Calculated properties

formula, symmetry, system, lab value, theory, remark, result
InAlSe3, "R-3c, #167", external pressure of 2 GPa, -, PBEsol, -, theoretical band gap 0.0 eV
In3AlN4, P3m1, -, -, PBEsol, -, bulk modulus 147 GPa
Re2O4Cl5, "P1, #1", "(001) biaxial strain, ε = -0.75%", -, r²SCAN+rVV10, -, longest distance from Cl to its first shell of neighbours 2.303 Å; strain normal to the (001) plane 0.525 %
GaAl5As6, "Pm, #6", -, -, GFN1-xTB (tight binding), -, volume 22 Å³ per atom
SrFeCO2, "P4/mmm, #123", uniaxial strain ε = -1.5% along [001], -, revTPSS, -, density of states within about 0.2 eV of the Fermi level 0.314 states/eV per atom; spin polarisation near the Fermi level 2.93 %; largest spin moment on one atom 2.067 μB
Sr2FeTeO6, "Fm-3m, #225", -, -, WC, doubtful, density of states within about 0.2 eV of the Fermi level 0.206 states/eV per atom; spin polarisation near the Fermi level -86.29 %
ZrTiO4 (zirconium titanate), "P-4m2, #115", -, "ZrTiO4 (alloy, Pbcn): band gap 3.65 eV (diffuse reflectance at room temperature)", HSE06, -, theoretical smallest direct gap 3.971 eV
NbGeSiO6, "P2, #3", -, -, MACE-MPA-0 (machine-learned potential), doubtful: it relaxed to a cell whose proportions differ from the given one's by over 8%, volume 18 Å³ per atom